Computed values

DFT-PBEsol predicts that RbKHg₂F₆ in P4/mmm has a cell volume per atom of 18.6 Å3/atom.
DFT-PBEsol gives AlN (under biaxial strain of +1% in the (0001) plane) a cell volume per atom of 10.6 Å3/atom. In the lab, unstrained AlN (P63mc) shows a volume of 10.43 Å³/atom (diffraction).
PET-MAD-S 1.6 (machine-learned potential) predicts that Ta2NbPO10 in Amm2 has a cell volume per atom of 15.1 Å3/atom.
DFT (LDA) gives TaVS₅ in Pm (under 1.5 GPa) a cell volume per atom of 18.8 Å3/atom.
DFT-PBEsol predicts that InNaO in P4/mmm (under biaxial strain of +1.5% in the (001) plane) has a cell volume per atom of 17.0 Å3/atom.
DFT (LDA) predicts that GeBiSb₃Te₇ in P3m1 has a cell volume per atom of 29.9 Å3/atom.
MACE-MPA-0 (machine-learned potential) predicts that PbSrNb2O6 in I-42m has a cell volume per atom of 13.7 Å3/atom.
DFT-PBE gives TiSiO₄ in Cmmm (under biaxial strain of -0.8% in the (001) plane) a cell volume per atom of 9.3 Å3/atom.
DFT-PBE gives Ca₂OsH₆ in Fm-3m a cell volume per atom of 10.6 Å3/atom.
DFT-PBEsol predicts that CaV₂O₆ in C2/m (+0.5% axial strain in the [001] direction) has a cell volume per atom of 14.6 Å3/atom.
DFT (r2SCAN) gives SnGeO4 in Cmmm (+1.2% uniaxial strain along [010]) a cell volume per atom of 10.8 Å3/atom.
BLYP+D3(BJ) predicts that 2H-SnS₂ (remark: doubtful: it relaxed to a cell whose proportions differ from the given one's by over 8%) has a cell volume per atom of 22.5 Å3/atom.
PW91 gives A15 V3Si in Pm-3n a cell volume per atom of 13.0 Å3/atom. Experiment gives it a volume of 13.30 Å³/atom (diffraction).
DFT-PBE predicts that CoNi₂Al in R3m has a cell volume per atom of 11.6 Å3/atom.
MACE-MPA-0 (machine-learned potential) gives HfNbCN in P4/mmm a cell volume per atom of 11.5 Å3/atom.
rev-vdW-DF2 predicts that GeSb2S4 in R3m (-1.5% biaxial strain in the (0001) plane) has a cell volume per atom of 22.9 Å3/atom.
PET-OMat-S+D3(BJ) (machine-learned potential) gives In₂Ga₂P₃As in R3m (under biaxial strain of +3% in the (0001) plane) a cell volume per atom of 24.6 Å3/atom.
PBE+U+D3 gives NaCu₃OS in R3m a cell volume per atom of 18.2 Å3/atom.
SevenNet-l3i5+D3(BJ) (machine-learned potential) predicts that gray As has a cell volume per atom of 21.3 Å3/atom. When it is measured, the volume is 21.30 Å³/atom (4 K, diffraction).
DFT (LDA) gives AlF3 in Pm-3m (-2% biaxial strain in the (001) plane) a cell volume per atom of 11.0 Å3/atom. As measured, unstrained AlF3 (R-3c) has a volume of 10.90 Å³/atom (diffraction).
GFN1-xTB (tight binding) predicts that CoNiSi₂ in P4/mmm (under biaxial strain of -3.6% in the (100) plane) has a cell volume per atom of 11.8 Å3/atom.
DFT-PBEsol gives Hf₂ZrTiN₄ in P2/m (under biaxial strain of -2% in the (001) plane) a cell volume per atom of 10.8 Å3/atom.
MACE-MPA-0 (machine-learned potential) predicts that CSi₂O₆ in C2 has a cell volume per atom of 10.7 Å3/atom.
DFT-PBEsol gives Ta₂VO₆ in P4₂/mnm (without spin polarization) a cell volume per atom of 11.1 Å3/atom. Experimentally, Ta2VO6 (P42/mnm) has a volume of 11.05 Å³/atom (diffraction).
EAM (force field) gives hcp Al in P63/mmc a cell volume per atom of 17.0 Å3/atom. Measurements on Al (Fm-3m) find a volume of 16.41 Å³/atom (diffraction).
PW91 predicts that Cd₂ZnTe₃ in I-4m2 (under biaxial strain of -2% in the (001) plane) has a cell volume per atom of 34.0 Å3/atom.
optB88-vdW predicts that B2 AgY has a cell volume per atom of 24.0 Å3/atom. Experiment gives it a volume of 23.52 Å³/atom (diffraction).
DFT-PBEsol gives Bi₃As₅ in R3m (under 1 GPa) a cell volume per atom of 25.6 Å3/atom.
PET-OMat-S (machine-learned potential) predicts that wurtzite GaN in P63mc has a cell volume per atom of 11.8 Å3/atom. As measured, GaN (P63mc) has a volume of 11.52 Å³/atom (diffraction).
PBE+D3(BJ) gives TaWS₄ in P-6m2 a cell volume per atom of 18.1 Å3/atom.
AM05 predicts that L21 Ni₂CuSb has a cell volume per atom of 12.8 Å3/atom.
PET-OMat-S (machine-learned potential) predicts that Co2NiSi6 in P-3m1 has a cell volume per atom of 12.9 Å3/atom.